According to r²SCAN, BeAl4S7 (space group C2) has a volume per atom of 20 Å3/atom.
Measurements on PbO (Pbcm) find a volume of 19.22 Å³/atom (diffraction). At the r²SCAN level, beta-plumbous oxide (space group Pbcm) shows a volume per atom of 21 Å3/atom.
At the r²SCAN level, Sc4Pt4Sb3Te (space group P-43m) shows a volume per atom of 22 Å3/atom.
At the r²SCAN level, Ta2Nb2V7Ge (space group P-3m1) shows a volume per atom of 15 Å3/atom.
At the r2SCAN+rVV10 level, beryllium tungstate (BeWO4) (space group I-4) shows a volume per atom of 18 Å3/atom.
At the r²SCAN level, KBa2V4Si2N11 (space group P4bm) shows a volume per atom of 14 Å3/atom.
According to r²SCAN, La2NiS (space group Cmcm) has a volume per atom of 25 Å3/atom.
At the r²SCAN level, Sc8AsSe7 (space group Fm-3m) shows a volume per atom of 20 Å3/atom.
When BaCeO3 (R-3c) is measured, the volume is 17.32 Å³/atom (diffraction). At the r²SCAN level, rhombohedral barium cerium oxide (space group R-3c) shows a volume per atom of 17 Å3/atom.
According to r²SCAN, NiCu3 (space group Pm-3m) has a volume per atom of 11 Å3/atom.
At the rev-vdW-DF2 level, Bi3Sb (space group R3m) shows a volume per atom of 35 Å3/atom.
At the r2SCAN+rVV10 level, calcium diiodide (CaI2) (space group P-3m1) shows a volume per atom of 40 Å3/atom.
In experiments on TlInS2 (P63/mmc), the volume is 23.43 Å³/atom (diffraction). At the r2SCAN+rVV10 level, TlSe-type thallium indium sulfide shows a volume per atom of 25 Å3/atom.
According to HSEsol, Ge5Si3Se8S8 (space group P222) has a volume per atom of 35 Å3/atom.
According to HSE, Si2Te3 (space group Cm) has a volume per atom of 41 Å3/atom.
At the r²SCAN level, Mg4Ti2O3N3 (space group P-3m1) shows a volume per atom of 9 Å3/atom.
At the r²SCAN level, Zn3BeAl8O16 (space group P63mc) shows a volume per atom of 9 Å3/atom.
According to r²SCAN, YMgAgPo3 (space group R3m) has a volume per atom of 35 Å3/atom.
At the r2SCANh level, ZnMo3Te4 (space group P1) shows a volume per atom of 24 Å3/atom.
According to r²SCAN, Pt2IrTeSe5 (space group P2/m) has a volume per atom of 23 Å3/atom.
According to r²SCAN, NaAgGeS3 (space group Cc) has a volume per atom of 24 Å3/atom.
At the r²SCAN level, W2Si3O12 (space group R-3c) shows a volume per atom of 14 Å3/atom.
According to r²SCAN, Ag3HgNbO4 (space group P1) has a volume per atom of 16 Å3/atom.
According to r²SCAN, Zr8N5 (space group P-4m2) has a volume per atom of 15 Å3/atom.
At the r²SCAN level, Na2BiSbS4 (space group P-1) shows a volume per atom of 24 Å3/atom.
According to r2SCAN+D4, Li13I17 (space group C2) has a volume per atom of 29 Å3/atom.
Experimentally, Gd2O3 (Ia-3) has a volume of 15.80 Å³/atom (293 K, diffraction). At the r²SCAN level, gadolinium sesquioxide (Gd2O3) (space group C2/m) shows a volume per atom of 14 Å3/atom.
At the r2SCAN+rVV10 level, Ag4Pd4Au2Po4Te7 (space group R-3m) shows a volume per atom of 24 Å3/atom.
At the r2SCAN+rVV10 level, Zn5(NH3)2(NO3)2(OH)8 (space group C2/m) shows a volume per atom of 9 Å3/atom.
At the r²SCAN level, Hg2In4Bi (space group P-1) shows a volume per atom of 27 Å3/atom.
At the r²SCAN level, Cu3SiAsSe3 (space group Pmn21) shows a volume per atom of 20 Å3/atom.
At the r²SCAN level, ScGa2RhO6 (space group P-3m1) shows a volume per atom of 11 Å3/atom.